At the r2SCAN meta-GGA level, cubic CuRhV6 [Pm-3, No. 200] shows a computed band gap of 0.0 eV.
According to HSE06 hybrid DFT, monoclinic CuLa4Se3 [P2/c, No. 13] has a computed band gap of 0.0 eV.
According to HSE06 hybrid DFT, monoclinic Cs3HSe2O8 [P21/m, No. 11] has a computed band gap of 5.8 eV.
According to HSE06 hybrid DFT, Rb4Cd2PbGe [Amm2] has a computed band gap of 0.5 eV.
At the r2SCAN+rVV10 level, rhombohedral HoPm3Cs4S8 [R-3m, No. 166] (remark: 4f levels left out) shows a computed band gap of 2.4 eV.
At the HSE06 hybrid DFT level, orthorhombic ScMgYS4 [Imma, No. 74] shows a computed band gap of 2.7 eV.
At the HSE06 hybrid DFT level, hexagonal Ti3GeN2 [P63/mmc, No. 194] shows a computed band gap of 0.0 eV.
According to HSE06 hybrid DFT, Ta3Pd3Te14 [P21/m] has a computed band gap of 0.0 eV. As measured, it has a band gap of 0 eV (monoclinic layered, PdTe2 chains, metallic, no gap).